Calculated properties

Within DFT-r2SCAN, Sc2VO8As in I-4m2 is found to have an atomic volume of 12 Å³ per atom.

Y4Te3S4 in C2/m was studied in r2SCAN+rVV10, where its atomic volume equals 27 Å³ per atom.

Within DFT-r2SCAN, KSrCO3F in P-6m2 is found to have an atomic volume of 16 Å³ per atom. When it is measured, the volume is 16.07 Å³/atom (293 K, diffraction).

Within r2SCAN+rVV10, LaKTe2 in R-3m is found to have an atomic volume of 38 Å³ per atom. Experiment gives it a volume of 38.36 Å³/atom (diffraction).